Simulation summary

GGA-PBEsol predicts that AuSn2 (space group Pnnm) has a lowest optical phonon at the zone centre (negative if imaginary) of 45.94 cm⁻¹.
GLLB-SC predicts that SrMgZn2F8 (space group Cmmm) (+0.8% biaxial strain in the (001) plane) has a computed band gap of 8.78 eV.
HSE predicts that wolframite-type ScTaO4 (space group P2/c) has a volume of 11.6 Å³ per atom.
HSE predicts that AlB2N3 (space group Cmc21) (at 8 GPa) has a computed band gap of 5.74 eV.
HSE gives Sr6Bi3IBr2 (space group C2/m) a volume of 39.5 Å³ per atom.
PET-OMAD-S (machine-learned potential) predicts that AlLaAgIn (space group F-43m) has an energy of formation of -0.23 eV per atom.
MACE-MPA-0 (machine-learned potential) predicts that MoCuNi2 (space group I-4m2) has an energy of formation of 0.09 eV per atom.
WC gives ordered LiCl0.75Br0.25 (space group Pm-3m) (+1.2% biaxial strain in the (001) plane) a lowest optical phonon at the zone centre (negative if imaginary) of 90.66 cm⁻¹.
HSE gives ordered In0.8Ga0.2P0.2As0.8 (space group Imm2) (-1.6% uniaxial strain along [010]) a computed smallest direct gap of 0.601 eV, an energy relative to the unstrained cell of 1.973 meV/atom and a uniaxial stress, positive in tension of -1.483 GPa.
r²SCAN gives Pd3RuSi8 (space group Pm-3m) a volume of 15.5 Å³ per atom.
HLE17 predicts that hexagonal diamond Si (space group P63/mmc) (+1% uniaxial strain along [0001], other dimensions held) has a computed band gap of 1.54 eV. As measured, unstrained Si (4-layer polytype, P63/mmc) has a band gap of 1.2 eV (optical transmission).
r²SCAN predicts that ordered ZnS0.5Te0.5 (space group P3m1) has a volume of 23.9 Å³ per atom.
GGA-PBEsol predicts that Ba2MgO3 (space group P-3m1) (remark: without LO-TO splitting) has a top optical phonon of 473 cm⁻¹.
GGA-PBEsol gives CuAl5 (space group P-3m1) a density of states within about 0.2 eV of the Fermi level of 0.417 states/eV per atom.
GGA-PBEsol predicts that ordered TiPtAgIn0.5Al0.5 (space group P-4m2) has an elastic constant C33 of 174.5 GPa, an elastic constant C44 of 76.26 GPa, a Poisson's ratio (Hill average) of 0.392, a longitudinal speed of sound in a polycrystal of 4.392 km/s, a transverse speed of sound in a polycrystal of 1.855 km/s and an elastic Debye temperature of 247.3 K.
HSE06+D3 gives C2N2 (space group Pbca) (at 4 GPa) a longest distance from C to its first shell of neighbours of 1.151 Å and a change in volume of -24.10 %.
r2SCAN+D3(BJ) gives Ti3Te5Se (space group P31m) a density of states within about 0.4 eV of the Fermi level of 0.439 states/eV per atom, a highest zone-centre vibration of the computed cell of 278.9 cm⁻¹ and an energy of mixing from TiTe2 and TiSe2 in the P-3m1 structure of 5.464 meV/atom.
GGA-PBEsol predicts that Al6BAs7 (space group R3m) has a hole mass (harmonic mean over directions) of 0.181 m_e, a shear modulus (Hill average) of 41.03 GPa, a Young's modulus (Hill average) of 104.3 GPa, an elastic constant C11 of 131.9 GPa and an elastic constant C12 of 47.77 GPa.
r²SCAN predicts that AlB2-type ScB2 has a density of states within about 0.2 eV of the Fermi level of 0.281 states/eV per atom and a mean Fermi velocity of 6.316 10⁵ m/s.
HSE gives Ta3VRh4 (space group I4/mmm) a density of states within about 0.2 eV of the Fermi level of 0.620 states/eV per atom.
r²SCAN predicts that CaCrF6 (space group R-3m) (on the lattice of SrCrF6) has a net moment of 0.25 μB per atom.
GFN1-xTB (tight binding) predicts that ordered InP0.2As0.8 (space group I-4) has an elastic constant C44 of 21.32 GPa, a Poisson's ratio (Hill average) of 0.369, a Vickers hardness (empirical estimate) of 2.394 GPa, a longitudinal speed of sound in a polycrystal of 3.760 km/s, a transverse speed of sound in a polycrystal of 1.711 km/s and an elastic Debye temperature of 189.7 K.
GGA-PBEsol gives KMg2InSe2S2 (space group Fmm2) a shear modulus (Hill average) of 10.07 GPa, a Young's modulus (Hill average) of 27.32 GPa, a highest zone-centre vibration of the computed cell of 319.1 cm⁻¹, a Poisson's ratio (Hill average) of 0.356, a longitudinal speed of sound in a polycrystal of 3.701 km/s and a transverse speed of sound in a polycrystal of 1.748 km/s.
r²SCAN gives TiNiGe (space group P-62m) a density of 7.240 g/cm³, a mean distance to the nearest neighbour of 2.459 Å, a lattice constant a of 6.207 Å, a lattice constant c of 3.696 Å and a mean distance from Ni to its 4 nearest neighbours of 2.392 Å. Measurements on TiNiGe (NiTiSi type, Pnma) find a density of 7.11 g/cm³ (293 K, X-ray density, X-ray diffraction).
PET-OMAD-S+D3(BJ) (machine-learned potential) predicts that Sb4S5 (space group P21) has a bulk modulus of 24 GPa.
GGA-PBEsol gives Zr3Si (space group Pm-3n) an energy of formation of -0.41 eV per atom. Experimentally, Zr3Si (P42/n) has a formation enthalpy of -52 kcal/mol (single crystal, 298.15 K).
TPSS gives VSe (space group P63/mmc) (-0.8% biaxial strain in the (0001) plane) (remark: not the ground state) a density of states within about 0.2 eV of the Fermi level of 0.605 states/eV per atom, a mean Fermi velocity of 2.657 10⁵ m/s, a spin polarisation near the Fermi level of 36.66 % and a largest spin moment on one atom of 2.386 μB.
PBEsol+DMFT gives defect chalcopyrite MnGa2Se4 (-2.4% biaxial strain in the (001) plane) a largest lasting moment of a d shell in the paramagnet of 4.796 μB and a largest instantaneous moment of a d shell of 4.818 μB.
HSE predicts that SrScPO (space group Pmc21) has a lattice constant a of 4.489 Å, a lattice constant b of 6.932 Å, a lattice constant c of 6.106 Å, a density of 3.138 g/cm³, a mean distance to the nearest neighbour of 2.270 Å and a mean distance from Sr to its 2 nearest neighbours of 2.555 Å.
DFT-LDA gives CaPb2WO6 (space group C2/m) a computed smallest direct gap of 2.284 eV.
MACE-MPA-0+D3(BJ) (machine-learned potential) gives double perovskite Ba2LuTaO6 an energy of formation of -3.46 eV per atom.
r²SCAN gives BaCoNiAs2 (space group I-4m2) (on the lattice of BaCoNiP2) a mean distance to the nearest neighbour of 2.488 Å and a mean distance from the As site to its 4 nearest neighbours of 2.294 Å.